First-principles data

BaO3Ta (space group Pm-3m, no. 221)
functional: GGA-PBE
bulk modulus: 178 GPa

O5SnW (space group Pm, no. 6), -0.5% isotropic strain within the (001) plane
functional: PET-OMat-S (machine-learned potential)
volume: 14.1 Å³/atom

MgCr2O4 (space group Fd-3m)
functional: SCAN
remark: not the ground state
volume: 10.4 Å³/atom
expt.: volume 10.32 Å³/atom (293 K, diffraction)

Cd2FP (space group R-3m, no. 166), under 10 GPa pressure
functional: GGA-PBEsol
density: 7.730 g/cm³
mean distance to the nearest neighbour: 2.675 Å
shortest distance from F to its first shell of neighbours: 2.675 Å
longest distance from F to its first shell of neighbours: 2.677 Å
change in volume: -16.20 %

HfSnO4 (space group Cmmm), +1% uniaxial strain along [001], other dimensions held
functional: GGA-PBE
energy relative to the unstrained cell: 1.452 meV/atom
uniaxial stress, positive in tension: 4.043 GPa

Mn (space group Im-3m, no. 229)
functional: rSCAN
density of states within about 0.2 eV of the Fermi level: 1.854 states/eV per atom
mean Fermi velocity: 3.598 10⁵ m/s

rock-salt NTi (space group Fm-3m, no. 225)
functional: RPBE
remark: without LO-TO splitting
top optical phonon: 486 cm-1

C5Nb2Si3 (space group R3m, no. 160), under 4 GPa pressure
functional: GGA-PBEsol
volume: 11.5 Å³/atom